Computed values

Task: estimate the r2SCAN meta-GGA result for Ag4 Ga1 Sc5 [P4/mmm, tetragonal].
Answer: ΔH_f -0.3 eV per atom

Q: What does r2SCAN meta-GGA give for Rb6UMo4O18 [C2/c]?
A: The average Bader volume of Rb is 26.4 Å^3, the average Bader volume of U is 14.8 Å^3, the average Bader volume of Mo is 11.3 Å^3 and the average Bader volume of O is 18.5 Å^3.

Q: What does r2SCAN+rVV10 give for RbLiTeI6 [P312]?
A: The electron mass m* in the basal (ab) plane is 1.7 m0 and the m_e* along c is 0.96 m0.

Task: estimate the r2SCAN meta-GGA result for Pt3In [I4/mmm].
Answer: Pt 5d PDOS per atom integrated over occupied states 9.0, occupied Pt 5d band centre relative to E_F -3.19 eV, In 5s PDOS per atom integrated over occupied states 1.1, occupied In 5s band centre relative to E_F -6.84 eV, In 5p PDOS per atom integrated over occupied states 2.1 and occupied In 5p band centre relative to E_F -4.80 eV

Task: estimate the r2SCAN shifted to the HSE06 gap result for La2(SeO3)3 (lanthanum(III) selenite) [Pnma, orthorhombic].
Answer: n_∞ 1.90, optical dielectric constant 3.61, optical constant n at 589 nm 1.93, long-wavelength birefringence 0.068, Δn at 589 nm 0.072 and Abbe number 38

Task: estimate the r2SCAN+rVV10 result for C4H12N10O8 [P-1, triclinic].
Answer: electron effective mass at 20° from the normal to the ac plane 3.0 m0 and electron m* at 7° relative to the a axis 12 m0

Task: estimate the r2SCAN+rVV10 result for tetragonal potassium hexabromotellurate(IV).
Answer: mean atomic volume 33 Å³/atom
Experiment gives K2TeBr6 (Fm-3m) a volume of 34.47 Å³/atom (diffraction).

Task: estimate the r2SCAN meta-GGA result for Au2 Sn2 Sr1 [I4/mmm, tetragonal].
Answer: average Bader volume of Sr 20.9 Å^3, average Bader volume of Au 27.7 Å^3 and average Bader volume of Sn 25.8 Å^3

Q: What does r2SCAN meta-GGA give for Ag1 F12 K4 Mg3 [Im-3m, cubic]?
A: The magnetisation μ_0M is 0.043 T.

Q: What does r2SCAN meta-GGA give for Al1 Au11 Ba1 [C2/m, monoclinic]?
A: The ρλ figure of merit along the worst transport axis is 25.7 ×10⁻¹⁶ Ω m².

Task: estimate the r2SCAN+rVV10 result for Ba1 Ir1 Sr2 [Cmcm, orthorhombic].
Answer: L* 74, CIELAB red-green coordinate a* 0.00, CIELAB yellow-blue coordinate b* 3 and C*_ab 3

Task: estimate the r2SCAN meta-GGA result for Ra2EuRhO6 [Fm-3m].
Answer: ΔH_f -2.3 eV per atom

Task: estimate the r2SCAN meta-GGA result for TiNiPdZn [I-4m2].
Answer: bare plasma frequency ω_pl 1.91 eV, r.m.s. Fermi speed 2.83 ×10⁵ m/s, ρλ 46.5 ×10⁻¹⁶ Ω m², minimum plasma energy ħω_p 1.85 eV, largest principal value of ω_p 1.94 eV and resistivity × MFP along the best axis 38.8 ×10⁻¹⁶ Ω m²

Q: What does r2SCAN meta-GGA give for Cu1 Mg1 Sc1 [P-62m, hexagonal]?
A: The visible transmittance T_vis at a film thickness of 10 nm is 34 %, the hyperbolic spectral bandwidth Δ(ħω) is 0.00 eV and the average interband ε₂ between 800 and 2500 nm is 35.

Task: estimate the r2SCAN+U+rVV10 shifted to the HSE06 gap result for ordered TiBr1.5Cl1.5 [Pm, monoclinic].
Answer: calculated absorption onset relative to the band gap 0.05 eV, direct absorption onset at α = 10 μm⁻¹ 3.84 eV, direct absorption coefficient at 589 nm 0.00 per μm and theoretical maximum power conversion efficiency of a 0.5 μm thick solar cell from direct absorption 6.7 %

Q: What does r2SCAN meta-GGA give for the 193Ir Mössbauer resonance in Co1 Ga2 Ir1 [Fm-3m, cubic]?
A: The iridium isomer shift referenced to metallic iridium is -0.23 mm/s.

Task: estimate the r2SCAN meta-GGA result for TaNiGe [Pnma].
Answer: absorption cross section per unit volume of a small sphere in water from 400 to 700 nm 12 μm²/μm³ and absorption cross section per unit volume of a small sphere in water from 700 to 1350 nm 5.3 μm²/μm³

Q: What does r2SCAN meta-GGA give for Y3Au4Zn2 [Amm2]?
A: The average Bader volume of Y is 15.3 Å^3, the average Bader volume of Au is 26.8 Å^3 and the average Bader volume of Zn is 17.1 Å^3.

Q: What does HSE06 hybrid DFT give for Cs2CdBr4 (caesium tetrabromocadmate) [P21/c, monoclinic]?
A: The calculated E_g is 4.6 eV.

Task: estimate the r2SCAN meta-GGA result for K1 O6 Pa1 U1 [Imma, orthorhombic].
Answer: closest U–O contact distance 2.06 Å, closest Pa–O contact distance 2.14 Å and closest K–O contact distance 2.80 Å

Q: What does r2SCAN meta-GGA give for La5 Rh2 Sn1 [I4/mcm, tetragonal]?
A: The La 5d PDOS per atom integrated over occupied states is 2.1, the occupied La 5d band centre relative to E_F is -1.82 eV, the La 4f PDOS per atom integrated over occupied states is 0.2, the occupied La 4f band centre relative to E_F is -1.59 eV, the Rh 4d PDOS per atom integrated over occupied states is 8.3 and the occupied Rh 4d band centre relative to E_F is -2.52 eV.

Task: estimate the r2SCAN meta-GGA result for Cu1 Mn1 Pt6 [Fm-3m, cubic].
Answer: average Bader volume of Mn 9.4 Å^3, average Bader volume of Pt 16.4 Å^3 and average Bader volume of Cu 10.0 Å^3

Q: What does r2SCAN meta-GGA give for B4 Eu4 F2 O11 [C2/c, monoclinic]?
A: The bulk/shear modulus ratio is 2.08, the v_l is 5.96 km s⁻¹, the S-wave velocity V_S is 3.23 km s⁻¹, the Debye velocity is 3.60 km s⁻¹, the Θ_D is 490 K and the κ_ph,min is 1.4 W/(m K).

Task: estimate the r2SCAN meta-GGA result for Ag2 Al2 Sr1 [P4/nmm, tetragonal].
Answer: closest Ag–Al contact distance 2.62 Å and closest Sr–Ag contact distance 3.42 Å